Calculated properties

crystal	space group	case	theory	result	experiment
tetragonal niobium telluride Nb$_{5}$Te$_{4}$	I4/m	-	r2SCAN	volume 22.2 Å³/atom	volume = 21.63 Å³/atom (diffraction)
HoFe5Al7	Imm2	-	r2SCAN	bulk modulus 122 GPa	-
LiV(PO4)F	P-1	-	r²SCAN+U+rVV10	theoretical band gap 1.36 eV	-
rhombohedral Y$_{4}$Cd$_{3}$In intermetallic	R$\bar{3}$m	-	the RPA on a reaction (on r²SCAN's orbitals)	energy given off on taking up H2 by the RPA 1.86 eV per molecule	-
Heusler SnMnRh$_{2}$	Fm$\bar{3}$m	(221) surface	r2SCAN	surface energy 1.78 J/m2	-
tetragonal SnLi$_{2}$GeS$_{4}$	I$\bar{4}$2m	-	AFQMC on cohesion (against r²SCAN)	correction by AFQMC to the cohesive energy 0.14 eV per atom	-
rhombohedral iron germanide Fe$_{5}$Ge$_{2}$	R$\bar{3}$m	-	r2SCAN	shear modulus 36 GPa; Young's modulus 100 GPa	-
cadmium germanium phosphide chalcopyrite	-	(100) surface	r²SCAN+rVV10	surface energy 0.96 J/m2	-
cubic NbZn$_{6}$ intermetallic	Fm$\bar{3}$m	-	r2SCAN	volume 16.8 Å³/atom	-
potassium permanganate	P2_1/c, No. 14	without spin polarization	r²SCAN+rVV10	bulk modulus 28 GPa	-
NaCl-type magnesium selenide	-	-	HSE06	theoretical band gap 2.67 eV	MgSe (zinc blende, F-43m): band gap = 4.05 eV (300 K)
Na3CoF6	P21/c	-	r²SCAN+rVV10	shear modulus 32 GPa; Young's modulus 82 GPa	-
monoclinic Mn$_{2}$LiP$_{5}$O$_{16}$	Pc	-	r²SCAN+U	volume 12.7 Å³/atom	-
SrPbTi2O6	Amm2	-	HSE06	theoretical band gap 3.00 eV	Pb0.5Sr0.5TiO3 (alloy): optical gap = 3.55 eV (film)
tetragonal Al$_{2}$CS	I$\bar{4}$2d	-	r²SCAN+rVV10	net magnetic moment 0.00 μB/atom	-
hexagonal SrPd$_{5}$ intermetallic	P6/mmm	-	r²SCAN+rVV10	net magnetic moment 0.00 μB/atom	-
orthorhombic BiSrO$_{2}$Cl	Cmcm	-	r2SCAN	volume 20.1 Å³/atom	-
Mn2Pt5Ga	Cmmm	-	r2SCAN	bulk modulus 208 GPa	-
orthorhombic palladium gold germanide Pd$_{6}$Au$_{5}$Ge	Immm	(121) surface	r2SCAN	work function 4.93 eV	-
monoclinic niobium chromium carbide Nb$_{2}$Cr$_{2}$C$_{3}$	C2/m	-	r2SCAN	largest atomic moment 1.20 μB; magnetisation 0.00 T; size of the spin polarisation at Fermi level 0.00 %; lead of parallel spins over the best other order -45 meV per magnetic atom	-
monoclinic lithium zirconium oxide Li$_{6}$Zr$_{2}$O$_{7}$	C2/c	-	HSE06	theoretical least direct gap 5.75 eV	-
orthorhombic BiInO$_{3}$ (bismuth indate)	Pnma	-	HSE06	theoretical least direct gap 3.87 eV	-
orthorhombic LiGe$_{2}$N$_{3}$	Cmc2$_{1}$	(110) surface	r2SCAN	ionization energy 5.88 eV	-
monoclinic lanthanum ruthenium silicide LaRuSi$_{2}$	P2$_{1}$/m	-	r2SCAN	shear modulus 62 GPa; Young's modulus 159 GPa	-
hexagonal InFeO$_{3}$	-	-	r²SCAN+U	largest atomic moment 3.84 μB; magnetisation 0.00 T; lead of parallel spins over the best other order -190 meV per magnetic atom	-
cubic cobalt gallium boride Co$_{21}$Ga$_{2}$B$_{6}$	Fm$\bar{3}$m	-	r²SCAN+DMFT at 600 K with a fixed double counting, paramagnetic	paramagnet's gap by DMFT 0.0 eV; largest instantaneous local moment along one axis by DMFT 1.55 μB; paramagnet's largest lasting local moment along one axis by DMFT 0.43 μB	-
tetragonal La$_{8}$Ge$_{5}$Te	I$\bar{4}$	(101) surface	r2SCAN	surface energy 0.93 J/m2	-
dimorphite (tetraarsenic trisulfide)	-	(210) surface	r²SCAN+D4	surface energy 0.14 J/m2	-
Li3Ca2Ni3N3	P2/m	-	r2SCAN	bulk modulus 77 GPa	-
tetragonal zinc beryllium selenide ZnBeSe$_{2}$	I$\bar{4}$2d	-	AFQMC on cohesion (against r²SCAN)	correction by AFQMC to the cohesive energy 0.00 eV per atom	-
triclinic silver chromium oxide AgCrO$_{4}$	P$\bar{1}$	-	r²SCAN+U	shear modulus 18 GPa; Young's modulus 45 GPa	-
BaTe3	P-421m	-	HSE06	theoretical least direct gap 1.59 eV	-